DFT results

Q: What does MACE-MPA-0 (machine-learned potential) give for RhNi2Cu5 (space group C2/m)?
A: The formation energy is 0.04 eV/atom.

Task: estimate the TM result for Zr2HgGa (space group No. 123) (at the lattice parameters of Zr2HgAl).
Answer: D(E) averaged from about 0.2 eV below to about 0.2 eV above EF 0.728 states/eV per atom and average vF 4.023 10⁵ m/s

Q: What does PBEsol give for Fe2Ru5Si (space group No. 55) (remark: not the ground state)?
A: The computed E_gap is 0.00 eV.

Q: What does M11 give for ZnHgSSe (space group No. 156) (-4.5% (10-10) biaxial strain)?
A: The computed E_gap is 5.53 eV.

Q: What does LDA give for Ce2ZnNiN (space group No. 123)?
A: The D(E) averaged from about 0.2 eV below to about 0.2 eV above EF is 2.035 states/eV per atom.

Task: estimate the HSE06 result for SrLaRu2Ge2 (space group No. 99) (applied [100]–[001] shear of +4.5%).
Answer: D(E) averaged from about 0.2 eV below to about 0.2 eV above EF 0.579 states/eV per atom, ΔE vs. the undeformed cell 3.923 meV per atom and shear stress 1.209 GPa

Task: estimate the mBEEF result for C16H28CuN2O2 (space group No. 15) (-2.25% equibiaxial strain in (100), other strain components zero).
Answer: maximum atom-resolved spin moment 0.628 μ_B

Q: What does rev-vdW-DF2 give for Hf2VS6 (space group No. 148) (+3% (0001) biaxial strain)?
A: The computed E_gap is 0.00 eV.

Task: estimate the PBE+U result for GeMn3NiO7 (space group No. 173).
Answer: formation energy -1.84 eV/atom

Task: estimate the WC result for Sr2TiNbO6 (space group No. 225).
Answer: D(E) averaged from about 0.2 eV below to about 0.2 eV above EF 0.208 states/eV per atom

Task: estimate the LAK result for Pb2SnSe3 (space group No. 164).
Answer: computed E_gap 0.78 eV
Measurements on Pb2SnSe3 (alloy, Fm-3m) find a band gap of 0.1 eV (film, doped, 2 K, infrared Landau-level magneto-spectroscopy).

Task: estimate the MACE-MPA-0 (machine-learned potential) result for Sr2HfTiO6 (space group P4/mmm) (at 7.5 GPa).
Answer: cell volume per atom 12.7 Å^3/atom